Simulation summary

Al3CuPtIr (P4mm) | GGA-PBEsol | mean density of states in a window of roughly ±0.2 eV centred on EF: 0.317 states/eV per atom
FeKSSe (Cc), +3.6% biaxial strain in the (001) plane, other dimensions held | GGA-PBEsol (remark: not the ground state) | magnetic moment per atom: 0.7 μ_B/atom
PdTe2, sheet, -1% biaxial strain in its plane | r²SCAN | energy relative to the unstrained structure: 1.661 meV/atom | mean in-plane 2D stress (positive = tensile): -0.397 N/m
bcc W | SevenNet-0 (machine-learned potential) | average volume per atom: 16 A^3/atom; vs experimental value: volume 15.85 Å³/atom (298 K, diffraction)
NbWMo2Ge8 (Pmmm) | AM05 | computed band gap Eg: 0.0 eV
Ge2V2Te5 (P-3m1), P-3m1 order with 29% unlike pairs | GGA-PBEsol (remark: doubtful) | mean density of states in a window of roughly ±0.4 eV centred on EF: 0.704 states/eV per atom | DOS spin polarization near EF: 91.78 %
SnCs2I6 (Fm-3m) | PBE+D3(BJ) | frequency of the lowest Γ-point optical mode (negative values denote imaginary frequencies): 12.07 cm⁻¹
In2CdMg2SiO8 (Cm), -0.8% biaxial strain in the (001) plane | PET-OMAD-S (machine-learned potential) | average volume per atom: 12 A^3/atom
Al5PAs2Sb2 (R3m) | revTPSS | directionally averaged hole effective mass (harmonic mean): 0.252 m_e
SnGe2O6 (C2), +1% biaxial strain in the (010) plane | TPSS | computed Eg^dir: 2.739 eV
Al2Hf4CN (P-3m1), -2.4% biaxial strain in the (0001) plane | GGA-PBE | out-of-plane strain normal to (0001): 1.811 %
Ta2VTi2C5 (R-3m), +3% biaxial strain in the (0001) plane, other dimensions held | PET-OMAD-S (machine-learned potential) | energy relative to the unstrained structure: 34.33 meV/atom | mean biaxial stress (tension positive): 17.22 GPa